1. Au₃Sn₂Bi₂ in C2/m, (110) facet, 12.1 Å film: HSE06 hybrid DFT density of states within about 0.2 eV of the Fermi level 0.367 states/eV per atom
2. Sr2Rh4BiSb3 in C222, Sn substituting for Sb (5-fold site), 1 in 9: AM05 density of states within about 0.4 eV of the Fermi level 0.661 states/eV per atom
3. titanium trisulfide (TiS₃) in Cmcm, two-dimensional structure, 3 layers: HISS theoretical band gap 1.39 eV; vs measured: bulk TiS3 (P21/m): band gap = 0.9 eV (77 K, photocurrent spectroscopy)
4. Y2PdSe in R-3m: r2SCAN meta-GGA theoretical band gap 0.00 eV
5. ScAg8Zn2 in C2/m: r2SCAN+SOC density of states within about 0.4 eV of the Fermi level 0.290 states/eV per atom
6. Y₃AuAl₃Ge₂ in P6̄2m, (101̄0) facet, 6.0 Å film: DFT (PBEsol) surface energy 1.20 J/m²
7. TaNiGe in Pnma, (001) surface, 10.7 Å film: MACE-MPA-0 (machine-learned potential) surface energy 2.24 J/m²
8. Sc₅ZrP₆ in C2/m, (010) facet, 16.7 Å film: vdW-DF-cx (remark: doubtful: it includes the strain energy of another functional's geometry) surface energy 1.84 J/m²
9. CaMnCl₆ in C2, two-dimensional structure, 2 layers: r2SCAN+rVV10 (remark: doubtful) hole mass (harmonic mean over directions) 8.261 m_e
10. orthorhombic perovskite BTO, neutral Ba vacancy (V_Ba), 30-atom cell: r2SCAN meta-GGA theoretical widest gap near the Fermi level 2.414 eV, theoretical gap between filled and empty levels 0.000 eV; vs measured: undoped BaTiO3 (P4mm): band gap = 3.05 eV (approximate value)
11. ThCdNAs in R3̄m, P dopant on a N site (P_N), 1 in 8: r2SCAN meta-GGA theoretical widest gap near the Fermi level 0.829 eV, theoretical gap between filled and empty levels 0.829 eV
12. InAl₅As₆ in C2: r2SCAN meta-GGA formation energy -0.59 eV per atom
13. CaPdPtGe₂ in I4̄m2, (100) facet, 4.3 Å film: HSE12s+SOC (remark: doubtful: it includes the strain energy of another functional's geometry) surface energy 0.92 J/m²
14. Sr₂Cu₃InGe₄ in P4̄m2, Ga dopant on an In site (Ga_In), 1 in 4: HSE06 hybrid DFT density of states within about 0.4 eV of the Fermi level 0.269 states/eV per atom
15. UMnO₄ in Imma, neutral Mn vacancy (V_Mn), 24-atom cell: TASK net spin moment of the cell 13 μB, largest spin moment on one atom 4.128 μB
16. Co3CuAl2 in P4mm, (110) surface, 7.9 Å film: r2SCAN meta-GGA magnetic moment 0.80 μB per atom
17. V₃PtS₇Te in R3m: PBEsol+DMFT largest lasting moment of a d shell in the paramagnet 0.900 μB, largest instantaneous moment of a d shell 1.972 μB, mass enhancement of the quasiparticles 1.896
18. MgScPt₄Si₂ in Amm2, neutral Si vacancy (V_Si) (9-fold site), 24-atom cell: r2SCAN+D3(BJ)-ATM density of states within about 0.4 eV of the Fermi level 0.329 states/eV per atom
19. TaSnPtS₆ in P1, vanadium dopant on a Ta site, 1 in 4: r2SCAN+rVV10 lattice constant a 3.555 Å, lattice constant b 5.773 Å, lattice constant c 9.350 Å
20. InMnVF₆ in P312, neutral vanadium interstitial, 27-atom cell, from the pure elements: r2SCAN meta-GGA (remark: doubtful: the reference from which the result counts may be unsound) formation energy -0.76 eV
21. Mg₃Y₃Au₂Al in P31m, Pb dopant on a Mg site (Pb_Mg), 1 in 9: revTPSS density of states within about 0.4 eV of the Fermi level 0.544 states/eV per atom
22. Zr₂TiVN₄ in R3m, (112̄0) facet, 4.6 Å film: optPBE-vdW work function 3.46 eV
23. selenium (Se), (001)-cut slab, about 11 Å thick: r2SCAN+D3(BJ) work function 4.92 eV
24. Zr₃S₄Se₂ in P3̄m1, P dopant on a Se site (P_Se), 1 in 14: r2SCAN+D3(BJ) lattice constant a 3.705 Å, lattice constant c 17.78 Å, mean distance from the doped site to its 3 nearest neighbours 2.556 Å, change in volume per atom -0.750 %